- wolframite-type scandium orthotantalate: LDA unit-cell parameter a 4.755 Å, b-axis lattice constant 5.603 Å, c 5.039 Å, crystallographic density Dx 7.173 g/cc, mean distance to the closest neighbouring atom 1.933 Å, ∠(a, c) of the conventional cell 91.35 deg
- NiClBr, free-standing 2D crystal, bilayer, 180° twist, Cl on top of Ni: PBE+D3(BJ) unit-cell parameter a 3.550 Å, mean distance to the closest neighbouring atom 2.445 Å, vertical distance between the top and bottom atoms 8.628 Å, distance between the centres of the two layers 5.900 Å
- LiAlPI (P63mc): PBEsol unit-cell parameter a 4.251 Å, c 13.18 Å, crystallographic density Dx 3.088 g/cc, mean distance to the closest neighbouring atom 2.422 Å, average distance from I to its 4 nearest neighbors 2.943 Å
- ordered Cd0.75Zn0.25S0.5Se0.5 (Pm): PBEsol unit-cell parameter a 6.775 Å, b-axis lattice constant 4.098 Å, c 7.135 Å, crystallographic density Dx 5.237 g/cc, mean distance to the closest neighbouring atom 2.466 Å, ∠(a, c) of the conventional cell 90.07 deg
- ScBN2 (P3m1): PBEsol unit-cell parameter a 3.044 Å, c 4.980 Å, crystallographic density Dx 3.481 g/cc, mean distance to the closest neighbouring atom 1.688 Å, average distance from Sc to its 4 nearest neighbors 2.008 Å
- Y3GaC (Pm-3m): r2SCAN unit-cell parameter a 4.856 Å, crystallographic density Dx 5.054 g/cc, mean distance to the closest neighbouring atom 2.629 Å, average distance from Ga to its 12 nearest neighbors 3.434 Å
- In6P5As (Cm): PBEsol unit-cell parameter a 7.235 Å, b-axis lattice constant 12.53 Å, c 7.235 Å, crystallographic density Dx 4.932 g/cc, mean distance to the closest neighbouring atom 2.549 Å, ∠(a, c) of the conventional cell 109.5 deg
- TaS2, sheet, two layers, turned 180°, S over a hollow: PBE+D3(BJ) unit-cell parameter a 3.305 Å, mean distance to the closest neighbouring atom 2.468 Å, vertical distance between the top and bottom atoms 9.024 Å, distance between the centres of the two layers 5.884 Å
- Zn2PBr, free-standing 2D crystal, bilayer, parallel stacking, Br over Zn: PBE+D3(BJ) unit-cell parameter a 3.980 Å, mean distance to the closest neighbouring atom 2.363 Å, vertical distance between the top and bottom atoms 10.44 Å, distance between the centres of the two layers 6.814 Å
- ThPS (P4/nmm): r2SCAN unit-cell parameter a 3.973 Å, c 8.220 Å, crystallographic density Dx 7.553 g/cc, mean distance to the closest neighbouring atom 2.891 Å, average distance from S to its 5 nearest neighbors 2.947 Å; vs lab value: a = 3.986, c = 8.178 Å (295 K, X-ray diffraction)
- HfSeTe, free-standing 2D crystal, bilayer, parallel stacking, Te over Se: PBE+D3(BJ) unit-cell parameter a 3.809 Å, mean distance to the closest neighbouring atom 2.735 Å, vertical distance between the top and bottom atoms 10.41 Å, distance between the centres of the two layers 7.040 Å
- GaSe, sheet, two layers, parallel, Se over Se: PBE+D3(BJ) unit-cell parameter a 3.773 Å, mean distance to the closest neighbouring atom 2.468 Å, vertical distance between the top and bottom atoms 13.45 Å, distance between the centres of the two layers 8.612 Å